DFT results

| Formula | Symmetry | System | observed | Functional | Remark | Result |
|---|---|---|---|---|---|---|
| TiPtSSe$_{3}$ | P3m1 | - | - | PET-OMAD-S (machine-learned potential) | doubtful: it includes the strain energy of another functional's geometry | heat of formation -0.81 eV/atom |
| tistarite (Ti$_{2}$O$_{3}$) | - | (10$\bar{1}$0) biaxial strain, ε = +0.5% | unstrained Ti2O3 (R-3c): volume 10.44 Å³/atom (diffraction) | MACE-MPA-0 (machine-learned potential) | - | volume per atom 10.6 Å³/atom |
| zinc-blende SiSn | - | - | - | GFN1-xTB (tight binding) | - | volume per atom 27.5 Å³/atom |
| Ga$_{5}$AlP$_{6}$ | P3m1 | - | - | DFT (PBE) | - | computed band gap 1.61 eV |